Computed values

MACE-MPA-0+D3(BJ) (machine-learned potential) predicts that WMoS3Te (space group P3m1) has an atomic volume of 19.2 A^3/atom.

DFT-LDA predicts that AuMnC2O6 (space group R-3) (at 5 GPa) has an atomic volume of 9.7 A^3/atom.

DFT (PBEsol) predicts that silver chromium disulfide (AgCrS2) (space group C2/m, #12) ((001) in-plane biaxial strain of -2.4%) has an atomic volume of 17.6 A^3/atom. As measured, unstrained AgCrS2 (R3m) has a volume of 17.93 Å³/atom (4 K, diffraction).

DFT (PBEsol) gives Cd3MgS4 (space group Cmmm) an atomic volume of 19.2 A^3/atom.

PBE+D3(BJ) gives C1 Si3 (space group R3m, #160) (ε_[0001] = -3%, uniaxial) an atomic volume of 14.2 A^3/atom.

r2SCAN meta-GGA gives tetragonal zirconium oxide an atomic volume of 11.3 A^3/atom. As measured, ZrO2 (P42/nmc) has a volume of 11.13 Å³/atom (diffraction).

DFT (PBEsol) gives Ge1 Pt3 (space group C2/m, #12) (at p = 12 GPa) an atomic volume of 14.3 A^3/atom.

DFT (PBE) predicts that tungstic oxide (WO3) (space group P1, #1) ((001) in-plane biaxial strain of -0.75%) has an atomic volume of 16.3 A^3/atom. Experiment gives unstrained WO3 (P21/c) a volume of 13.22 Å³/atom (diffraction).